MoSeTe (space group R3m), +3% shear strain between [1-100] and [0001] by LDA (remark: doubtful) => mean electron mass 0.52 electron masses
GaInO₃ (space group R3c, rhombohedral), -0.8% strain applied along the [112̄0] axis by PBEsol => computed band gap 1.72 eV [measured: unstrained GaInO3 (β-Ga2O3 type, C2/m): band gap = 3.3 eV (approximate)]
Co₂CrO₆Pd₃ (space group C2/m, monoclinic), (001) biaxial strain, ε = +1.5% by PBEsol => density of states within about 0.4 eV of the Fermi level 0.360 states/eV per atom, spin polarisation near the Fermi level 15.37 %, largest spin moment on one atom 2.190 μB, energy relative to the unstrained cell 4.749 meV/atom, mean in-plane stress, positive in tension 4.778 GPa
1T-iridium ditelluride by PBEsol => density of states within about 0.2 eV of the Fermi level 0.570 states/eV per atom, Drude plasma energy (mean over directions) 5.173 eV, Drude plasma energy (in the basal plane) 5.611 eV, Drude plasma energy (along c) 4.162 eV, resistivity times mean free path, ρλ (mean over directions) 12.62 10⁻¹⁶ Ω m², resistivity times mean free path, ρλ (in the basal plane) 10.83 10⁻¹⁶ Ω m² [measured: plasma energy = 4.84 eV (single crystal, in the basal plane, 300 K, reflectance), plasma energy = 4.84 eV (roughly, in the basal plane, at 300 K, by optical reflectance, on a single crystal)]
HfSiO₄ (hafnium silicate) (space group P4̄m2, tetragonal) by PBE (remark: doubtful) => computed smallest direct gap 2.222 eV
SnGeSi2O8 (space group P2/m) by SevenNet-l3i5 (machine-learned potential) => energy of formation -2.03 eV per atom
ordered Mg₀.₂₅Cd₀.₂₅Zn₀.₅S (space group P3m1, trigonal), uniaxially strained by +3% along [0001], zero transverse strain by PBEsol => mean distance to the nearest neighbour 2.388 Å, shortest distance from S to its first shell of neighbours 2.347 Å, longest distance from S to its first shell of neighbours 2.552 Å
GaAlP2 (space group P-4m2), -0.8% biaxial strain in the (100) plane by r2SCAN+D3(BJ) (remark: doubtful) => mean electron mass 0.31 electron masses
Rb2WI6 (space group Fm-3m) by PBEsol => Poisson's ratio (Hill average) 0.301, longitudinal speed of sound in a polycrystal 2.059 km/s, transverse speed of sound in a polycrystal 1.099 km/s, elastic Debye temperature 107.5 K
IrRu (space group P6̄m2, hexagonal) by PBEsol => density of states within about 0.2 eV of the Fermi level 0.909 states/eV per atom, mean Fermi velocity 5.324 10⁵ m/s
LaO₆Y₃ (space group R3̄, rhombohedral), R3 configuration, 12% heteroatomic pairs by PBE (remark: doubtful: it includes the strain energy of another functional's geometry) => energy of formation -3.51 eV per atom
CoCu (space group P4/nmm, tetragonal) by PET-OMat-S (machine-learned potential) => shear modulus (Hill average) 68.36 GPa, Young's modulus (Hill average) 179.8 GPa, elastic constant C11 276.6 GPa, elastic constant C12 75.63 GPa, elastic constant C13 137.6 GPa, elastic constant C33 204.9 GPa
MgZnO2 (space group R-3m), -1% uniaxial strain along [0001] by LDA => mean electronic relative permittivity 4.152, long-wavelength refractive index (mean over directions) 2.038, birefringence (extraordinary less ordinary index) -0.044
ordered Ge₁.₅Si₁.₅N₄ (space group Imm2, orthorhombic) by LDA => computed smallest direct gap 1.972 eV
Al₂CoCu (space group P4/mmm, tetragonal), +2.4% strain applied along the [110] axis by r²SCAN => volume 12.2 Å³ per atom
PtReS₄ (space group P2/m, monoclinic) by PBE+D3(BJ) => energy of formation -0.34 eV per atom
GeIr₃Ni₃Si₂ (space group P6̄, hexagonal) by PBE => volume 12.8 Å³ per atom
MoNbSe₂Te₂ (space group P3m1, trigonal) by optB88-vdW => volume 24.5 Å³ per atom
ordered HfSn₀.₅Ge₀.₅O₄ (space group Cmmm, orthorhombic) by r²SCAN => longest distance from Hf to its first shell of neighbours 2.086 Å
CuGe2TiO5 (space group P3m1), on the lattice of CuGe2SnO5 by PBE => density of states within about 0.2 eV of the Fermi level 0.300 states/eV per atom
LaLuNb2O8 (space group I-4) by SevenNet-l3i5+D3(BJ) (machine-learned potential) => lowest optical phonon at the zone centre (negative if imaginary) 92.29 cm⁻¹
BiKO₆Ti₂ (space group Pmm2, orthorhombic) by LDA => energy of formation -2.85 eV per atom
high quartz (silica) by PET-MAD-S 1.6+D3(BJ) (machine-learned potential) => lowest optical phonon at the zone centre (negative if imaginary) -85.08 cm⁻¹
Sb2SSeI2 (space group Pmn21), -2% biaxial strain in the (001) plane by PBE+D3(BJ) => longest distance from I to its first shell of neighbours 3.151 Å, strain normal to the (001) plane 2.120 %